Task: estimate the GW (G₀W₀@r²SCAN) result for AsSe2 (No. 12).
Answer: calculated maximum bandgap in the neighbourhood of the Fermi energy 0.920 eV and calculated E_gap (HOMO-LUMO) 0.920 eV

Task: estimate the PBEsol result for a rhenium dopant on a zinc site in cubic zinc peroxide (site fraction 1/8).
Answer: calculated maximum bandgap in the neighbourhood of the Fermi energy 0.958 eV and calculated E_gap (HOMO-LUMO) 0.000 eV
When ZnO2 (Pa-3) is measured, the band gap is 4.6 eV (nanostructure, optical absorption).

Task: estimate the evGW0@r²SCAN result for an oxygen dopant on a fluorine site in rutile magnesium fluoride (No. 136) (6.25% O-doped).
Answer: calculated maximum bandgap in the neighbourhood of the Fermi energy 7.903 eV and calculated E_gap (HOMO-LUMO) 7.903 eV
Experimentally, undoped MgF2 (P42/mnm) has a band gap of 12.2 eV.

Task: estimate the HSE03 result for P2WO8 (No. 12).
Answer: calculated maximum bandgap in the neighbourhood of the Fermi energy 3.360 eV and calculated E_gap (HOMO-LUMO) 3.360 eV

Q: What does vdW-DF3-opt2 give for a neutral Ga interstitial in GaAl2P2As (Cm) (36-atom cell)?
A: The calculated maximum bandgap in the neighbourhood of the Fermi energy is 1.227 eV and the calculated E_gap (HOMO-LUMO) is 0.000 eV.

Q: What does HSE06 give for an indium dopant on a zinc site (site 1 of 2) in BeZn3O4 (No. 31) (site fraction 1/12)?
A: The calculated maximum bandgap in the neighbourhood of the Fermi energy is 2.852 eV and the calculated E_gap (HOMO-LUMO) is 0.000 eV.

Task: estimate the HSE06 result for an antimony dopant on a niobium site in a sheet of NbOBr2 (niobium oxide dibromide) (site fraction 1/8).
Answer: calculated maximum bandgap in the neighbourhood of the Fermi energy 1.210 eV and calculated E_gap (HOMO-LUMO) 1.210 eV

Q: What does r²SCAN+SOC give for a neutral In interstitial in ScIn2Ga2N5 (Cm) (30-atom cell)?
A: The calculated maximum bandgap in the neighbourhood of the Fermi energy is 0.636 eV and the calculated E_gap (HOMO-LUMO) is 0.000 eV.

Task: estimate the HSE06 result for I substituting for Te in Na3TeF (Pm-3m) (1 in 8).
Answer: calculated maximum bandgap in the neighbourhood of the Fermi energy 2.832 eV and calculated E_gap (HOMO-LUMO) 0.000 eV

Task: estimate the HSE06 result for a neutral arsenic vacancy defect (site 1 of 3) in In6GaP4As3 (No. 8) (28-site supercell).
Answer: calculated maximum bandgap in the neighbourhood of the Fermi energy 0.511 eV and calculated E_gap (HOMO-LUMO) 0.000 eV

Q: What does PBEsol give for a neutral zinc vacancy defect (site 2 of 3) in Zn6S5Se (No. 157) (36-site supercell)?
A: The calculated maximum bandgap in the neighbourhood of the Fermi energy is 1.974 eV and the calculated E_gap (HOMO-LUMO) is 0.000 eV.

Task: estimate the PBEsol result for NaScP2S6 (No. 43).
Answer: calculated maximum bandgap in the neighbourhood of the Fermi energy 2.585 eV and calculated E_gap (HOMO-LUMO) 2.585 eV

Task: estimate the PBE0 result for KBiO2 (No. 15).
Answer: calculated maximum bandgap in the neighbourhood of the Fermi energy 3.432 eV and calculated E_gap (HOMO-LUMO) 3.432 eV

Q: What does HSE06+D3(BJ) give for BaH5O3Cl (No. 129)?
A: The calculated maximum bandgap in the neighbourhood of the Fermi energy is 6.695 eV and the calculated E_gap (HOMO-LUMO) is 6.695 eV.

Q: What does HSE06+D3(BJ) give for GeC (P2/m)?
A: The calculated maximum bandgap in the neighbourhood of the Fermi energy is 0.327 eV and the calculated E_gap (HOMO-LUMO) is 0.327 eV.

Q: What does DD-r²SCANH give for a neutral oxygen vacancy defect in SrGa2O4 (strontium gallate) (No. 122) (28-site supercell)?
A: The calculated maximum bandgap in the neighbourhood of the Fermi energy is 4.511 eV and the calculated E_gap (HOMO-LUMO) is 4.511 eV.
When undoped SrGa2O4 (phase not stated) is measured, the optical gap is 4.7 eV (optical absorption).

Q: What does DD-RSH-CAM give for powellite (calcium molybdate)?
A: The calculated maximum bandgap in the neighbourhood of the Fermi energy is 6.433 eV and the calculated E_gap (HOMO-LUMO) is 6.433 eV.
Measurements on it find a band gap of 4.76 eV (single crystal, optical absorption edge).

Q: What does HSE06 give for Sr2MnSi2O7 melilite?
A: The calculated maximum bandgap in the neighbourhood of the Fermi energy is 4.012 eV, the calculated E_gap (HOMO-LUMO) is 4.012 eV and the largest local spin magnetic moment μ_spin is 4.268 μB.

Task: estimate the HSEsol result for a chromium dopant on a tin site in Ag2CdSnSSe3 (No. 8) (site fraction 1/4).
Answer: calculated maximum bandgap in the neighbourhood of the Fermi energy 0.746 eV, calculated E_gap (HOMO-LUMO) 0.746 eV, net μ_spin per cell 2 μB and largest local spin magnetic moment μ_spin 2.502 μB

Task: estimate the MN15 result for Cd2Zn4S5Se (No. 8).
Answer: calculated maximum bandgap in the neighbourhood of the Fermi energy 3.601 eV and calculated E_gap (HOMO-LUMO) 3.601 eV

Q: What does HSE06 give for ilmenite-type LN?
A: The calculated maximum bandgap in the neighbourhood of the Fermi energy is 5.511 eV and the calculated E_gap (HOMO-LUMO) is 5.511 eV.
In the lab, LiNbO3 (R3c) shows an optical gap of 3.95 eV (taking the gap as indirect, at an unstated temperature, by optical absorption, on a near-stoichiometric single crystal).

Q: What does HSE06 give for a carbon dopant on a nitrogen site (site 2 of 2) in Ga7N2P3As2 (No. 1) (site fraction 1/4)?
A: The calculated maximum bandgap in the neighbourhood of the Fermi energy is 0.472 eV and the calculated E_gap (HOMO-LUMO) is 0.000 eV.

Task: estimate the HSE06 result for a germanium dopant on a lead site (next to 5 S and 1 Se) in Pb7SnS6Se2 (No. 2) (site fraction 1/14) (remark: doubtful: the cells may differ in a second way, such as a distortion that only some of them made, so their differences needn't come from the stated change).
Answer: calculated maximum bandgap in the neighbourhood of the Fermi energy 1.036 eV and calculated E_gap (HOMO-LUMO) 1.036 eV

Task: estimate the HSE06 result for Sr3CaO4 (No. 221).
Answer: calculated maximum bandgap in the neighbourhood of the Fermi energy 4.863 eV and calculated E_gap (HOMO-LUMO) 4.863 eV

Q: What does HSE06+D3(BJ) give for Hf4SSe3Te4 (Pm)?
A: The calculated maximum bandgap in the neighbourhood of the Fermi energy is 0.214 eV and the calculated E_gap (HOMO-LUMO) is 0.214 eV.

Q: What does HSE06 give for a germanium dopant on a nickel site in ilmenite nickel titanium oxide (site fraction 1/8) (remark: not the ground state)?
A: The calculated maximum bandgap in the neighbourhood of the Fermi energy is 3.044 eV, the calculated E_gap (HOMO-LUMO) is 0.000 eV, the net μ_spin per cell is 12 μB and the largest local spin magnetic moment μ_spin is 1.703 μB.

Task: estimate the HSE06 result for β-PbO2 (P42/mnm).
Answer: calculated maximum bandgap in the neighbourhood of the Fermi energy 0.396 eV and calculated E_gap (HOMO-LUMO) 0.396 eV
Measurements on it find an optical gap of 1.7 eV (β).

Q: What does M05-2X give for MgCdZnS3 (No. 5)?
A: The calculated maximum bandgap in the neighbourhood of the Fermi energy is 5.206 eV and the calculated E_gap (HOMO-LUMO) is 5.206 eV.

Task: estimate the optB88-vdW result for Ge2Bi2STe4 (No. 160).
Answer: calculated maximum bandgap in the neighbourhood of the Fermi energy 0.566 eV and calculated E_gap (HOMO-LUMO) 0.566 eV

Q: What does DSH give for a neutral phosphorus self-interstitial in Al6BP7 (No. 160) (42-site supercell)?
A: The calculated maximum bandgap in the neighbourhood of the Fermi energy is 0.402 eV and the calculated E_gap (HOMO-LUMO) is 0.000 eV.

Task: estimate the DD-PBE0 result for a silicon dopant on a tin site in Be2Sn2P3As (No. 5) (site fraction 1/12).
Answer: calculated maximum bandgap in the neighbourhood of the Fermi energy 1.328 eV and calculated E_gap (HOMO-LUMO) 1.328 eV

Q: What does HSE06 give for a chlorine dopant on a fluorine site (site 2 of 5) in Ag3HfF7 (No. 8) (14.3% Cl-doped)?
A: The calculated maximum bandgap in the neighbourhood of the Fermi energy is 3.952 eV and the calculated E_gap (HOMO-LUMO) is 3.952 eV.